Cs3Au2Br (space group Immm) / HSE / computed band-gap energy 3.13 eV
Cs2SnBrCl3I2 (space group Fmm2) / HSE / computed band-gap energy 2.12 eV
ordered Ta1.5Nb0.5Rh2In (space group Amm2) / HSE / computed band-gap energy 0.00 eV
Zr6Ga2P (space group P-62m) / HSE / computed band-gap energy 0.00 eV
ZrCuSiAs-type CeCuOSe (space group P4/nmm), lattice fixed to that of CeCuOTe / GGA-PBEsol / computed band-gap energy 0.00 eV
NbAg2 (space group P6/mmm), external pressure of 12 GPa / r²SCAN / computed band-gap energy 0.00 eV
zinc metatitanate (ZnTiO3) (space group Cmc2_1), +1.5% axial strain in the [010] direction / DD-RSH-CAM / computed band-gap energy 5.21 eV; vs measured: unstrained ZnTiO3 (R-3): band gap = 3.1 eV
VPd7 (space group I4/mmm), -1% axial strain in the [110] direction / r2SCAN+rVV10 / computed band-gap energy 0.00 eV
Ga6P5As (space group Pmm2) / LAK / computed band-gap energy 2.08 eV
Y2PdRh (space group P4/mmm) / r²SCAN / computed band-gap energy 0.00 eV
scandium niobate (ScNbO4) (space group Pnc2), lattice fixed to that of AlNbO4 / HISS / computed band-gap energy 5.57 eV; vs measured: unstrained ScNbO4 (monoclinic wolframite-type, P2/c): band gap = 4.8 eV (powder, UV-vis diffuse reflectance)
Sr2AgAs (space group R-3m), on the lattice of Sr2AgP / B1WC / computed band-gap energy 0.91 eV
TlCdFCl2 (space group P21/m) / r2SCAN+rVV10 / computed band-gap energy 3.99 eV
ordered Mg0.5Cd0.5CaO2 (space group R3m) / WC / computed band-gap energy 1.55 eV
CsGaSe2 (space group C2/c) / WC / computed band-gap energy 2.41 eV
PbGe9Si2 (space group P3m1) / HSE03 / computed band-gap energy 0.00 eV
KNa2Sb (space group Fm-3m) / HSE06@PBE / computed band-gap energy 1.45 eV; vs measured: band gap = 1.0 eV (cubic, p-type photocathode)
Rb2AgAsF6 (space group Fm-3m) / HSE / computed band-gap energy 3.75 eV
BeCu2BrCl3 (space group Cm), -1.6% biaxial strain in the (010) plane / HSE / computed band-gap energy 3.88 eV
AlClIBr (space group P1) / r2SCAN0 / computed band-gap energy 5.29 eV
ordered Mg0.75Zn0.25O (space group Pmmm), -2.4% equibiaxial strain in (001) / HSE / computed band-gap energy 5.05 eV
CaPb2SnTe4 (space group P4/mmm), lattice fixed to that of SrPb2SnTe4 / DD-RSH-CAM / computed band-gap energy 0.89 eV
BaSr2ZrSn2O9 (space group P3m1) / evGW0@r2SCAN / computed band-gap energy 5.30 eV
CaCoAlSi2 (space group I-4m2) / HSE / computed band-gap energy 0.00 eV